Computed values

With rVV10, we obtain for ordered GeTe₀.₂₅Se₀.₇₅ in R3̄m a bulk modulus of 29 GPa. In experiments on GeTe0.25Se0.75 (alloy, P63mc), the bulk modulus is 20 GPa (synchrotron powder XRD in a diamond anvil cell).

With PBEsol, we obtain for a (110)-oriented surface of PbCO₂Cl in C2/m (12.4 Å slab) a surface energy of 0.19 J/m².

Calculations on a (001)-oriented surface of iron boride Fe₄B₃ in C2/c (11.1 Å slab) with r²SCAN yield a magnetic moment of 1.16 μB per atom.

Calculations on a (010)-oriented surface of ordered GaP₀.₂Sb₀.₈ in Imm2 (10.6 Å slab) with PET-OMat-S+D3(BJ) (machine-learned potential) yield a surface energy of 0.72 J/m².

With r²SCAN, we obtain for a neutral Ir monovacancy (site 2 of 4) in V₂Ir₉Ni intermetallic in P4/mmm (cell size N_atoms = 48) a mean outward shift of the defect site's first shell of neighbours of -0.021 Å and a largest shift of a host atom of 0.035 Å.

With r²SCAN, we obtain for a film with its surfaces parallel to the (010) planes of V₃WRu₂ intermetallic (parent-cubic {110} orientation, thickness of about 13 Å, with replacement of the outermost ruthenium by iron) (remark: doubtful: the cells may be in different spin or electronic states, so their differences needn't come from the stated change) a work function of 4.86 eV.

With r²SCAN, we obtain for the lanthanum tungsten oxide La₂WO₆ in P2₁/c a formation energy of -3.21 eV per atom. When La2WO6 (phase not stated) is measured, the formation enthalpy is -2807 kJ/mol.

Calculations on Ni₆Cu₅Al intermetallic in Immm with r²SCAN yield a density of states within about 0.4 eV of the Fermi level of 1.009 states/eV per atom.

Calculations on a (010)-oriented surface of Co₆Ga₅Al intermetallic in Cmmm (12.0 Å slab) with PET-OMat-S (machine-learned potential) yield a surface energy of 1.37 J/m².

With PBEsol, we obtain for Cd6Zn3HgSe2Te8 in Pm a mean distance from Hg to its 4 nearest neighbours of 2.798 Å and a mean distance from Zn to its 4 nearest neighbours of 2.660 Å.

With rev-vdW-DF2, we obtain for a (001)-oriented surface of Sr₂Ag intermetallic in C2/m (15.0 Å slab) (remark: doubtful: it includes the strain energy of another functional's geometry) a surface energy of 0.53 J/m².

With HSE06, we obtain for the (100) surface of Cs2NiBr5 in I4mm (7.5 Å film) an electron affinity of 5.58 eV.